Simulation summary

According to DFT-LDA, ZrAuAl (P-6m2) has a heat of formation of -0.7 eV atom⁻¹. At the HSE06 hybrid DFT level, In4AlSb5 (I-4) (remark: doubtful: it includes the strain energy of another functional's geometry) shows a heat of formation of -0.2 eV atom⁻¹. At the DFT (PBEsol) level, Al5NAs4 (Imm2) shows a heat of formation of -0.5 eV atom⁻¹. At the BLYP level, BaIrNiCu (R3m) shows a heat of formation of -0.3 eV atom⁻¹. According to PET-OMat-S (machine-learned potential), Ta8Hg (I4/mmm) has a heat of formation of 0.1 eV atom⁻¹. At the PET-OMAD-S+D3(BJ) (machine-learned potential) level, Ba4SSe3 (Cmmm) shows a heat of formation of -2.1 eV atom⁻¹. At the HSE06 hybrid DFT level, ZrNi6Si4 (P-6m2) shows a heat of formation of -0.7 eV atom⁻¹. At the DFT (PBEsol) level, Sr2SbCl (R-3m) shows a heat of formation of -1.6 eV atom⁻¹. According to HSE06 hybrid DFT, SnSTe (C2/m) (remark: doubtful: it includes the strain energy of another functional's geometry) has a heat of formation of -0.2 eV atom⁻¹. At the r²SCAN+D3(BJ)-ATM level, RbSc2Br7 (Cmmm) shows a heat of formation of -2.1 eV atom⁻¹. According to DFT-LDA, Cd3HgSn4Se4 (P3m1) (remark: doubtful: it includes the strain energy of another functional's geometry) has a heat of formation of -0.2 eV atom⁻¹. At the PBEsol+D3(BJ) level, BaCaSe6 (Amm2) shows a heat of formation of -0.9 eV atom⁻¹. According to PET-MAD-S 1.6+D3(BJ) (machine-learned potential), Fr2CsK3Br6 (C2/m) has a heat of formation of -2.1 eV atom⁻¹. According to MACE-MPA-0 (machine-learned potential), MnCoRuSn (Pmmm) has a heat of formation of 0.0 eV atom⁻¹. At the HSE06 hybrid DFT level, PbSi2CGe2 (P3m1) shows a heat of formation of 0.4 eV atom⁻¹. At the DFT (PBEsol) level, Y2Pt2Sn (Immm) shows a heat of formation of -1.1 eV atom⁻¹. According to MACE-MPA-0 (machine-learned potential), SrNi2Si2 (I4/mmm) has a heat of formation of -0.6 eV atom⁻¹. According to r2SCAN meta-GGA, CaLa2ZrO6 (R-3) has a heat of formation of -3.6 eV atom⁻¹. At the DFT (PBEsol) level, SrZnOTe (P6_3mc) shows a heat of formation of -1.7 eV atom⁻¹. In experiments on IrAl (Pm-3m), the formation enthalpy is -185.5 kJ/mol (powder, direct synthesis calorimetry). According to HSE06 hybrid DFT, B2 IrAl (Pm-3m) has a heat of formation of -1.2 eV atom⁻¹. According to HSE06 hybrid DFT, IrZnCuGa (F-43m) has a heat of formation of -0.2 eV atom⁻¹. At the r2SCAN meta-GGA level, Mg2CuN2 (C2/m) shows a heat of formation of -0.4 eV atom⁻¹. At the DFT-LDA level, Pb3Ge2Sn (P3m1) (remark: doubtful: it relaxed to a cell whose proportions differ from the given one's by over 8%) shows a heat of formation of 0.3 eV atom⁻¹. At the r2SCAN meta-GGA level, TaNb5N6 (R32) shows a heat of formation of -1.3 eV atom⁻¹. At the TM level, TiHf4AlC2 (P-6m2) shows a heat of formation of -0.6 eV atom⁻¹. At the MACE-MPA-0+D3(BJ) (machine-learned potential) level, ZrSnBr8 (P2) shows a heat of formation of -1.3 eV atom⁻¹. At the HSE06 hybrid DFT level, InAlTe2 (Cm) shows a heat of formation of -0.5 eV atom⁻¹. According to optB88-vdW, LuRuZn2 (I4/mmm) has a heat of formation of -0.3 eV atom⁻¹. According to HSE06 hybrid DFT, Cs3RbNa2P2 (P3m1) (remark: doubtful: it relaxed to a cell whose proportions differ from the given one's by over 8%) has a heat of formation of -0.2 eV atom⁻¹. According to DFT (PBEsol), Gd2Ni2GeSi (P-6m2) has a heat of formation of -0.8 eV atom⁻¹. At the r2SCAN meta-GGA level, Ag2PbCdCl6 (R3) shows a heat of formation of -1.1 eV atom⁻¹. At the rev-vdW-DF2 level, La4IrZn3 (P4/mmm) (remark: doubtful: it includes the strain energy of another functional's geometry) shows a heat of formation of -0.4 eV atom⁻¹.